DFT results

formula	space group	case	functional	remark	result	observed
CdInAlO4	R3m, No. 160	Cl atom occupying an O lattice site (Cl_O) (site 4 of 4), 1-in-16 replacement	PBE+D3	-	computed widest gap near the Fermi level 0.878 eV; computed gap between filled and empty levels 0.000 eV	-
Ta2MoCo	Fm-3m, No. 225	-	GGA-PBE	-	net magnetic moment 0.22 μB per atom	-
WSiC2	P-4m2, No. 115	-	GGA-PBEsol	-	density of states within about 0.4 eV of the Fermi level 0.614 states/eV per atom	-
Cu	-	-	r²SCAN	-	volume 11.4 Å³ per atom	volume 11.79 Å³/atom (293 K, diffraction)
MoSeTe	P3m1, No. 156	-	PW91	doubtful: the gap is so narrow that the bands may be crossed or inverted	computed band gap 0.04 eV	-
ordered Hf0.75Zr0.25O2	I-42m, No. 121	neutral vacancy on the O sublattice (V_O) (site 1 of 2), supercell of 24 atoms	GGA-PBEsol	-	computed widest gap near the Fermi level 2.629 eV; computed gap between filled and empty levels 1.077 eV	-
brannerite-type CdV2O6	C2/m	-	HSEsol	-	computed band gap 3.49 eV	-
ReRh	-	(110) film, about 10 Å thick ({100} on the underlying cubic axes)	PW91	-	density of states within about 0.2 eV of the Fermi level 1.243 states/eV per atom	-
HfO2	Pbca, No. 61	-	PET-OMAD-S (machine-learned potential)	-	volume 11.4 Å³ per atom	volume 11.04 Å³/atom (diffraction)
MnAlGe	-	thin film exposing the (100) face, ~8 Å thick, outermost Mn replaced by Hf	RPBE	-	net magnetic moment 0.44 μB per atom	-
Zn3SeTe2	Cmc21, No. 36	neutral vacancy on the Zn sublattice (V_Zn) (site 1 of 3), 24-atom supercell, referenced to the pure elements	PBE+D3(BJ)	doubtful: it includes the strain energy of another functional's geometry	formation energy 2.33 eV	-
In5GaAl2N8	Pm	-	HSE06@PBE	-	computed band gap 1.49 eV	-
ordered AlP0.5As0.5	R3m, No. 160	neutral As antisite on the P site (As_P), biaxial ε∥ = +1.2% in (0001) ({111} in cubic indices), 52 atoms/cell, μi from the pure elements	SevenNet-0 (machine-learned potential)	-	formation energy 0.30 eV	-
TiO2-II	Pbcn	(100) surface, 4.6 Å film	DFT-LDA	-	electron affinity 4.98 eV	TiO2 (phase not stated): electron affinity 4.1 eV (from conduction band minimum versus vacuum)
KCu4S3	P4/mmm, No. 123	I atom occupying a S lattice site (I_S) (4-fold site), 1-in-12 replacement	DFT-LDA	-	density of states within about 0.4 eV of the Fermi level 0.411 states/eV per atom	-
Ge7S2SeTe4	Cm, No. 8	neutral vacancy on the Te sublattice (V_Te) (site 4 of 4), 42-atom supercell, referenced to the pure elements	DFT-LDA	doubtful: it includes the strain energy of another functional's geometry	formation energy 2.73 eV	-
ordered Sn0.375Si0.625	Cmm2, No. 35	neutral vacancy on the Si sublattice (V_Si) (site 3 of 3), Si-rich environment, 32 atoms per supercell	GGA-PBEsol	-	formation energy 1.53 eV	-
rock-salt MgS	Fm-3m, No. 225	(001)-oriented surface, thickness t = 10.4 Å	r²SCAN	-	electron affinity 2.24 eV	-
ordered PdSi0.75Ge0.25	Pm, No. 6	-	r²SCAN	doubtful: it includes the strain energy of another functional's geometry	formation energy -0.48 eV per atom	-
CoCu5	R-3m, No. 166	neutral vacancy on the Co sublattice (V_Co), Cu-rich environment, 24 atoms per supercell	PET-OMat-S (machine-learned potential)	-	formation energy 2.56 eV	-
PdTaNbS6	Cm, No. 8	ultrathin sheet, 1L nanosheet	PET-MAD-S 1.6 (machine-learned potential)	doubtful: it includes the strain energy of another functional's geometry	formation energy -0.98 eV per atom	-
chalcopyrite CuGaSe2	I-42d, No. 122	(110)-oriented surface, thickness t = 7.9 Å	r2SCAN+D3(BJ)	doubtful: it includes the strain energy of another functional's geometry	surface energy 0.59 J/m²	-
MgGeO3	C2/m	-	GGA-PBEsol	-	mean distance from Mg to its 6 nearest neighbours 2.083 Å	-
InGaP2	Pmn21	(100) surface, 4.0 Å film	GGA-PBEsol	-	surface energy 0.56 J/m²	-